Computed values

When a rutile cell of 16 TiO₂ formula units with 1 Ti replaced with Sc and 1 Li inserted interstitially (space group P1, lowest-energy configuration sampled, fully relaxed at zero pressure, a ≤ b in the parent rutile frame) is calculated with PBEsol (remark: not checked against measurements; the rutile cell can't hold a distortion that may lower it), the a-axis length is 4.601 Å, the unit cell parameter b is 4.662 Å, the c is 2.949 Å, the V/f.u. is 31.63 Å3 and the maximum deviation of the cell angles from 90° is 0.2 °. We ran PBEsol on Ruddlesden-Popper Sr4Ti3O10 ((001) film clamped to the lattice of LaNiO3, space group Cmce, the ideal Ruddlesden-Popper cell's axes a ≤ b) (remark: not checked against measurements; the Ruddlesden-Popper cell can't hold tilts that may lower it) and found that its a-axis length is 3.796 Å, its unit cell parameter b is 3.796 Å, its c is 28.584 Å, its V/f.u. is 205.90 Å3 and its ⟨B–X–B⟩ angle (B = octahedral cation, X = bridging anion) is 169.8 °. We ran r2SCAN on planar-constrained hexagonal h-GaN with 8.33% of the cations replaced by Fe (unstressed, disorder represented by a single Ga₄₄Fe₄N₄₈ quasirandom cell) (remark: not checked against measurements) and found that its cell length a is 3.312 Å and its lattice parameter c is 4.716 Å. When polar orthorhombic (Pca21) ZrO₂ with Ge on 3.12% of the cation sites and Ce on 3.12% of the cation sites (unstressed, disorder represented by a single Zr₃₀GeCeO₆₄ quasirandom cell) is calculated with r2SCAN (remark: not checked against measurements), the cell length a is 5.305 Å, the b-axis lattice parameter is 5.075 Å and the lattice parameter c is 5.105 Å. We ran r²SCAN+rVV10 on zinc blende Zn0.67Mg0.33O with uncompensated vacancies on 4.17% of the O sites (unstressed, disorder represented by a single Zn₃₂Mg₁₆O₄₆ quasirandom cell) (remark: not checked against measurements) and found that its cell length a is 4.513 Å. We ran PBEsol on polar orthorhombic (Pca21) ZrO₂ with Al on 12.5% of the cation sites and compensating vacancies on 3.12% of the O sites ((111) film, equibiaxial strain 0%, one SQS realization, cell contents Zr₂₈Al₄O₆₂) (remark: not checked against measurements; the polar phase is strongly distorted) and found that its cell length a is 5.232 Å, its b-axis lattice parameter is 4.994 Å and its lattice parameter c is 5.070 Å. We ran r2SCAN on B3-type AlN with cation-site occupancies of 4.17% Zn and 4.17% Sn (unstressed, disorder represented by a single Al₄₄Zn₂Sn₂N₄₈ quasirandom cell) (remark: not checked against measurements) and found that its cell length a is 4.403 Å. When polar orthorhombic (Pca21) ZrO2 with Ca on 6.25% of the cation sites and Nb on 12.5% of the cation sites (stress-free, one quasi-random Zr26Nb4Ca2O64 cell) is calculated with LDA (remark: not checked against measurements), the cell length a is 5.205 Å, the b-axis lattice parameter is 5.007 Å and the lattice parameter c is 5.044 Å. We ran r2SCAN on AlN with dual cation substitution by Zn (8.33%) and Zr (8.33%) in the layered-hexagonal (h-BN-type) phase, layers held planar (-3% biaxial strain relative to the wurtzite phase's (0001) plane, one Al₄₀Zn₄Zr₄N₄₈ SQS cell) (remark: not checked against measurements) and found that its cell length a is 3.074 Å and its lattice parameter c is 4.866 Å. We ran r2SCAN on polar orthorhombic (Pca21) HfO2 with N on 3.12% of the anion sites and compensating vacancies on 1.56% of the O sites ((001) film at -2% biaxial strain, Hf32O61N2 cell) (remark: not checked against measurements) and found that its cell length a is 5.138 Å, its b-axis lattice parameter is 4.931 Å and its lattice parameter c is 5.143 Å. We ran PBEsol on GaN with dual cation substitution by Be (8.33%) and Hf (8.33%) in the layered-hexagonal (h-BN-type) phase, layers held planar (unstressed, disorder represented by a single Ga₄₀Be₄Hf₄N₄₈ quasirandom cell) (remark: not checked against measurements) and found that its cell length a is 3.302 Å and its lattice parameter c is 4.752 Å. When polar orthorhombic (Pca21) HfO2 with Y on 12.5% of the cation sites and compensating vacancies on 3.12% of the O sites ((001) film at +2% biaxial strain, one quasi-random Hf28Y4O62 cell) is calculated with r²SCAN+rVV10 (remark: not checked against measurements), the cell length a is 5.349 Å, the b-axis lattice parameter is 5.158 Å and the lattice parameter c is 5.049 Å. When tetragonal TiO₂ in P4₂/mnm (rutile structure) is calculated with r2SCAN, the cell length a is 4.597 Å and the c is 2.953 Å. As measured, TiO2 (P42/mnm) has a = 4.594, c = 2.959 Å (rutile). We ran r2SCAN on zinc-blende AlN co-doped with 2.08% Ca on the cation sublattice and 2.08% O on the anion sublattice (unstressed, disorder represented by a single Al₄₇CaN₄₇O quasirandom cell) (remark: not checked against measurements) and found that its cell length a is 4.386 Å. We ran r²SCAN+rVV10 on orthorhombic Pca2_1 ZrO₂:Mg (3.12% of cation sites) with compensating vacancies on 1.56% and additional uncompensated vacancies on 3.12% of the O sites (unstressed, disorder represented by a single Zr₃₁MgO₆₁ quasirandom cell) (remark: not checked against measurements) and found that its cell length a is 5.241 Å, its b-axis lattice parameter is 5.058 Å and its lattice parameter c is 5.083 Å. We ran r²SCAN+rVV10 on rock-salt AlN co-doped with 8.33 at.% Be and 8.33 at.% Ge (cation basis) (unstressed, disorder represented by a single Al₄₀Be₄Ge₄N₄₈ quasirandom cell) (remark: not checked against measurements) and found that its cell length a is 4.034 Å.